TaWSi4 [Cmmm, No. 65], [001] axis strained uniaxially by -2.25% by GGA-PBEsol -> V/N 13.6 Å³/atom
CsCl-type CsBr, +2.4% biaxial strain in (110), no Poisson relaxation by WC -> calculated E_g (direct) 4.263 eV [measured: unstrained CsBr (Pm-3m): band gap 7.3 eV]
YAg3B [Pm-3m, No. 221] by GGA-PBEsol -> V/N 17.3 Å³/atom
CaSn3Se2S2 [P4/mmm, No. 123], +2% biaxial strain in (001), no Poisson relaxation by r²SCAN -> calculated bandgap energy 0.00 eV
Mn2NiCuSb2 [R3m, No. 160] by GGA-PBE -> density of electronic states g(E) within roughly 0.2 eV on either side of the Fermi level 0.344 states/eV per atom, spin polarisation in the vicinity of the Fermi level 4.83 %, maximum atom-resolved spin moment 3.983 Bohr magnetons
ZrTiV2Co4Si4 [Pm], +2% biaxial strain in the (001) plane, other dimensions held by GGA-PBE -> density of electronic states g(E) within roughly 0.4 eV on either side of the Fermi level 0.860 states/eV per atom, strain-induced change in total energy 13.16 meV per atom, mean in-plane normal stress in the tension-positive convention 7.792 GPa
o-Ni4B3, +1.6% biaxial strain in (010), no Poisson relaxation by GGA-PBEsol -> density of electronic states g(E) within roughly 0.4 eV on either side of the Fermi level 0.343 states/eV per atom, strain-induced change in total energy 7.496 meV per atom, mean in-plane normal stress in the tension-positive convention 8.970 GPa
AuTlTe2 [I-4m2, No. 119], constrained to the AgTlTe2 lattice by PBE+SOC -> calculated bandgap energy 0.00 eV
Ca2TiMnO6 [Fm-3m, No. 225], constrained to the Sr2TiMnO6 lattice by GGA-PBEsol -> Poisson's ratio from the Hill-averaged bulk and shear moduli 0.245, isotropic aggregate V_P 8.373 km/s, transverse wave speed c_T in a polycrystalline solid 4.864 km/s, Debye temperature from elastic wave velocities 716.9 K
Ti3Zn [Pm-3m], on the lattice of Ti3Au by GGA-PBE -> calculated bandgap energy 0.00 eV
AlB5N6 [P-62m, No. 189], +4.5% biaxial strain in (0001), no Poisson relaxation by PET-OMAD-S+D3(BJ) (machine-learned potential) -> strain-induced change in total energy 105.2 meV per atom, mean in-plane normal stress in the tension-positive convention 36.49 GPa
PdTe2 [P-3m1, No. 164], [1-100] axis strained uniaxially by +2% by GGA-PBEsol -> average lateral strain -0.746 %
CoPt3Ge4 [Pm, No. 6] by GGA-PBE -> density of electronic states g(E) within roughly 0.2 eV on either side of the Fermi level 0.366 states/eV per atom
VTaSi2 [Pmmm, No. 47] by PET-MAD-S 1.6 (machine-learned potential) -> bulk modulus 162 GPa
CsFe2SiAs [I4mm], spins alternating (100) planes by SCAN (remark: doubtful: it includes the strain energy of another functional's geometry) -> relative energy vs. the run started from ferromagnetic order -93.91 meV per Fe atom
In [Pm-3m, No. 221] by GGA-PBEsol -> density of electronic states g(E) within roughly 0.2 eV on either side of the Fermi level 0.531 states/eV per atom, Fermi velocity averaged over the Fermi surface 13.45 10⁵ m/s, elastic constant C11 98.03 GPa, elastic constant C12 12.40 GPa, elastic constant C44 -6.05 GPa
Te [Pm-3m, No. 221], +4.5% [110]/[001] shear strain by GGA-PBEsol -> nearest-neighbor distance averaged over all atoms 3.152 Å, minimum first-shell coordination distance d_min of Te 3.152 Å, distance from tellurium to the furthest atom in its first coordination sphere 3.153 Å
Cu3Ti-type Cu3Sn, (001) in-plane biaxial strain of -1.2% by GGA-PBEsol -> calculated bandgap energy 0.00 eV [measured: unstrained Cu3Sn (phase not stated): band gap 0 eV (a metal, no gap)]
WS3 [Pm-3m, No. 221], (111) in-plane biaxial strain of +2.4% by GFN1-xTB (tight binding) -> calculated bandgap energy 0.00 eV
MnPtPdNi5 [Pmmm] by SevenNet-0 (machine-learned potential) -> shear modulus (VRH average) 58.48 GPa, VRH Young's modulus 157.7 GPa, Poisson's ratio from the Hill-averaged bulk and shear moduli 0.348, isotropic aggregate V_P 4.792 km/s, transverse wave speed c_T in a polycrystalline solid 2.311 km/s, Debye temperature from elastic wave velocities 334.9 K
Pb2ZrTiO6 [I4mm, No. 107], (100) in-plane biaxial strain of +2% by HSEsol -> calculated E_g (direct) 3.638 eV
Ir2Pd [I4/mmm, No. 139], (001) in-plane biaxial strain of +0.8% by LDA -> density of electronic states g(E) within roughly 0.2 eV on either side of the Fermi level 1.256 states/eV per atom, Fermi velocity averaged over the Fermi surface 4.190 10⁵ m/s
1T-HfSe2 [P-3m1, No. 164] by GW (G0W0 from LDA) -> calculated bandgap energy 0.77 eV [measured: band gap 1.1 eV]
hexagonal ZnS by GGA-PBE -> V/N 20.2 Å³/atom [measured: volume 19.81 Å³/atom (diffraction)]
CuAl [P3m1, No. 156] by MACE-MPA-0 (machine-learned potential) -> formation enthalpy -0.05 eV per atom [measured: CuAl (C2/m): formation enthalpy -9.8 kcal/mol (298 K)]
WMoSe2Te2 [P-6m2, No. 187], (0001) in-plane biaxial strain of -1.2% by MACE-MPA-0+D3(BJ) (machine-learned potential) -> strain-induced change in total energy 3.406 meV per atom, mean in-plane normal stress in the tension-positive convention -2.045 GPa
cubic perovskite SrCoO3 [Pm-3m, No. 221] by GGA-PBE -> unit-cell parameter a 3.832 Å, volumetric mass density 5.743 g/cm^3, nearest-neighbor distance averaged over all atoms 2.075 Å, minimum first-shell coordination distance d_min of Sr 2.709 Å, distance from strontium to the furthest atom in its first coordination sphere 2.709 Å [measured: a = 3.836 Å (cubic perovskite, polycrystal, high-pressure synthesis), density 5.605 g/cm³ (perovskite, from unit-cell volume)]
cubic perovskite SrNbO3 [Pm-3m], +2% uniaxial strain along [001], other dimensions held by GGA-PBEsol -> strain-induced change in total energy 4.998 meV per atom, stress along the uniaxial loading direction (positive for tension) 6.375 GPa
K4PbO4 [P-1, No. 2], at p = 0.5 GPa by GGA-PBEsol -> V/N 20.2 Å³/atom [measured: K4PbO4 (P-1) at ambient pressure: volume 20.79 Å³/atom (diffraction)]
CaLaAlO4 [I4mm], +2% biaxial strain in the (110) plane by MACE-MPA-0 (machine-learned potential) -> V/N 12.6 Å³/atom
Cu2CN2 [I4/mmm], -2.25% biaxial strain in the (100) plane by GGA-PBEsol -> lowest q = 0 optical phonon frequency ν_opt (minus sign if imaginary) 59.05 1/cm
Co4HfNbSi4 [Cmmm, No. 65], (010) in-plane biaxial strain of +0.8% by GGA-PBEsol -> density of electronic states g(E) within roughly 0.2 eV on either side of the Fermi level 0.538 states/eV per atom